How well do first-principles methods describe rock-salt CsH (Fm-3m)?

Band gap
- calculated, SCAN: 2.56 eV
- calculated, revPBE+D3: 2.57 eV
- calculated, optB88-vdW: 2.29 eV
- calculated, HSE06: 3.22 eV
- calculated, r²SCAN: 2.68 eV
- calculated, PBE0: 3.30 eV
- calculated, PBE: 2.34 eV
- calculated, r2SCANh: 3.26 eV
- calculated, vdW-DF-cx: 2.33 eV
- calculated, LDA: 1.75 eV
- calculated, HSEsol: 3.04 eV
- calculated, GW (G₀W₀@PBE): 4.20 eV
- calculated, revPBE+D3(BJ): 2.58 eV
- calculated, GW (G₀W₀@HSE06): 4.86 eV
- measured: 4.4 eV (at zero pressure)

Bulk modulus
- calculated, PBE+D3: 9.92 GPa
- calculated, revTPSS: 9.32 GPa
- calculated, revPBE+D3: 8.91 GPa
- calculated, PET-MAD, Reuss's bound at 300 K, on a structure that the potential relaxed and DFT didn't: 7.67 GPa
- calculated, PBEsol: 10.2 GPa
- calculated, rev-vdW-DF2: 10.1 GPa
- calculated, HSE06: 9.77 GPa
- calculated, HSE06+D3: 11 GPa
- calculated, r2SCAN+D3: 10.2 GPa
- calculated, LDA: 12 GPa
- calculated, PBE0: 9.61 GPa
- calculated, PBE: 9.08 GPa
- calculated, r²SCAN: 9.74 GPa
- calculated, PET-OMAD-S (machine-learned potential): 9.32 GPa
- measured: 7.6 GPa (X-ray diffraction)

Formation energy
- calculated, AM05: -0.137 eV/atom
- calculated, HSE06+D3: -0.285 eV/atom
- calculated, BLYP: -0.196 eV/atom
- calculated, PBE: -0.161 eV/atom
- calculated, r²SCAN: -0.26 eV/atom
- calculated, BEEF-vdW: -0.217 eV/atom
- calculated, RPBE: -0.109 eV/atom
- calculated, PBEsol: -0.201 eV/atom
- calculated, revPBE: -0.11 eV/atom
- calculated, PBE0: -0.204 eV/atom
- calculated, LDA: -0.29 eV/atom
- calculated, r2SCAN+D3: -0.292 eV/atom
- calculated, r2SCANh: -0.263 eV/atom
- calculated, MS2: -0.262 eV/atom
- measured: -54.2 kJ/mol, or -0.281 eV per atom (formation enthalpy, at 298 K, from a table of recommended values)

Lattice constant a
- calculated, r2SCAN+D4: 6.303 Å
- calculated, LDA: 6.096 Å
- calculated, PBE: 6.433 Å
- calculated, LAK: 6.369 Å
- calculated, r2SCAN+rVV10: 6.285 Å
- calculated, vdW-DF-cx: 6.291 Å
- calculated, PBEsol: 6.259 Å
- calculated, optB86b-vdW: 6.287 Å
- calculated, HSE06: 6.39 Å
- calculated, r²SCAN: 6.385 Å
- calculated, BLYP: 6.596 Å
- calculated, BEEF-vdW: 6.523 Å
- calculated, PBE0: 6.397 Å
- calculated, revPBE+D3: 6.406 Å
- measured: 6.376 Å (diffraction)
- measured: 6.38 Å (NaCl type (B1))
- measured: 6.389 Å (rock-salt)
- measured: 6.39 Å (rock salt)